crystal & symmetry & case & method & result & measured \\
\hline
NbAs2 (niobium diarsenide) & #12 & - & GGA-PBE & lattice constant a 9.439 Å; lattice constant b 3.411 Å; lattice constant c 7.867 Å & a = 9.402, b = 3.395, c = 7.821 Å (powder X-ray diffraction, on the paper's own axes) \\
Ca2Cu6P5 & #69 & Hf dopant on a Ca site, site fraction 1/4 & r²SCAN & lattice constant a 5.693 Å; lattice constant b 5.628 Å; lattice constant c 24.11 Å; mean distance from the doped site to its 16 nearest neighbours 3.080 Å; change in volume per atom -0.866 % & - \\
wurtzstannite copper cadmium germanium sulfide & - & Br dopant on a S site (site 2 of 3), Br doping level: 12.5% & GGA-PBEsol & lattice constant a 7.672 Å; lattice constant b 6.606 Å; lattice constant c 6.423 Å; mean distance from the doped site to its 4 nearest neighbours 2.686 Å; change in volume per atom 5.167 % & - \\
Pb3S2Se & #139 & - & GGA-PBEsol & lattice constant a 4.221 Å; lattice constant c 17.89 Å; density 7.966 g/cm³; mean distance to the nearest neighbour 2.944 Å; shortest distance between two atoms 2.925 Å & - \\
Hf2CN & R-3m & - & GGA-PBEsol & lattice constant a 3.219 Å; lattice constant c 15.77 Å; density 13.49 g/cm³; mean distance to the nearest neighbour 2.271 Å; shortest distance between two atoms 2.267 Å & - \\
Sn3N2P2 & P21/m & - & GGA-PBEsol & lattice constant a 8.146 Å; lattice constant b 3.924 Å; lattice constant c 9.370 Å & - \\
BaTe2O6 & #63 & - & r²SCAN & lattice constant a 5.598 Å; lattice constant b 12.87 Å; lattice constant c 7.363 Å; density 6.117 g/cm³; mean distance to the nearest neighbour 2.008 Å; mean distance from Ba to its 10 nearest neighbours 2.987 Å & - \\
In (indium metal) & - & (100) thin film, ≈8-Å-thick layer & GGA-PBEsol & lattice constant a 3.361 Å; lattice constant b 4.510 Å; mean distance to the nearest neighbour 3.219 Å; height between the outermost atoms 6.432 Å & - \\